Computed values

DFT-r2SCAN gives W2VNbS7Se (space group Pm) (remark: doubtful: it includes the strain energy of another functional's geometry) a formation energy from the elements of -0.91 eV atom⁻¹. DFT-PBE predicts that ordered Hf0.5Ti0.5B2 (space group Immm) has a formation energy from the elements of -1.01 eV atom⁻¹. DFT-r2SCAN gives MnFeSb (space group P-62m) a formation energy from the elements of 0.14 eV atom⁻¹. DFT-r2SCAN gives Ti2GeO6 (space group C222) a formation energy from the elements of -2.73 eV atom⁻¹. In the lab, Si3N4 (P31c) shows a formation enthalpy of -828.7 kJ/mol (powder, 298.15 K, fluorine combustion calorimetry). PBE+D3 predicts that α-Si3N4 (remark: doubtful: it includes the strain energy of another functional's geometry) has a formation energy from the elements of -1.17 eV atom⁻¹. In the lab, SnO2 (P42/mnm) shows a formation enthalpy of -581 kJ/mol (cassiterite, 298 K). DFT-PBEsol predicts that tetragonal rutile SnO2 has a formation energy from the elements of -1.75 eV atom⁻¹. vdW-DF-cx gives ScAuSSe (space group P3m1) (remark: doubtful: it includes the strain energy of another functional's geometry) a formation energy from the elements of -0.96 eV atom⁻¹. DFT-PBEsol predicts that GaInO3 (space group R32) has a formation energy from the elements of -1.77 eV atom⁻¹. DFT-PBEsol predicts that ordered Mg0.5Zn0.5SiN2 (space group Pc) has a formation energy from the elements of -1.13 eV atom⁻¹. DFT-PBE gives a 2D form of ordered W0.5Mo0.5Te1.5S0.5 a formation energy from the elements of -0.29 eV atom⁻¹. DFT (LDA) predicts that orthorhombic ZnGeN2 has a formation energy from the elements of -0.49 eV atom⁻¹. DFT-PBEsol gives ordered Zr0.5Ti0.5N (space group P4/mmm) a formation energy from the elements of -2.10 eV atom⁻¹. DFT-PBEsol predicts that ZrGe2Si3N8 (space group R-3m) has a formation energy from the elements of -0.75 eV atom⁻¹. DFT-r2SCAN predicts that BiY4Sb3 (space group Pm-3m) has a formation energy from the elements of -1.35 eV atom⁻¹. SevenNet-l3i5 (machine-learned potential) gives a 2D form of TaS2 (space group R-3m) (1 layer) (remark: doubtful: it includes the strain energy of another functional's geometry) a formation energy from the elements of -1.03 eV atom⁻¹. Measurements on SnCdP2 (I-42d) find a formation enthalpy of -89.8 kJ/mol, or -0.233 eV/atom. PET-OMat-S (machine-learned potential) gives chalcopyrite SnCdP2 (space group I-42d) a formation energy from the elements of -0.11 eV atom⁻¹. r²SCAN+rVV10 predicts that ordered GeSe0.5Te0.5 (space group P2_1/m) (remark: doubtful: it includes the strain energy of another functional's geometry) has a formation energy from the elements of -0.09 eV atom⁻¹. rev-vdW-DF2 predicts that ZrSi2N4 (space group P2_1/m) (remark: doubtful: it includes the strain energy of another functional's geometry) has a formation energy from the elements of -1.19 eV atom⁻¹. DFT-PBE gives GaCuCoAs (space group Pmn2_1) a formation energy from the elements of -0.12 eV atom⁻¹. DFT-PBE gives ordered Ga0.2Al0.8P (space group I-4m2) a formation energy from the elements of -0.59 eV atom⁻¹. PBE+D3 predicts that GaAlIn4Se3S3 (space group Cm) (remark: doubtful: it includes the strain energy of another functional's geometry) has a formation energy from the elements of -0.58 eV atom⁻¹. PBE+D3(BJ) predicts that ZrTiSn2S8 (space group P2) has a formation energy from the elements of -0.96 eV atom⁻¹. WC gives CrTiO4 (space group Pmn2_1) (remark: doubtful: it includes the strain energy of another functional's geometry) a formation energy from the elements of -2.58 eV atom⁻¹. MS2 gives HfMoWTiO8 (space group Pmmm) (remark: doubtful: it includes the strain energy of another functional's geometry) a formation energy from the elements of -2.58 eV atom⁻¹.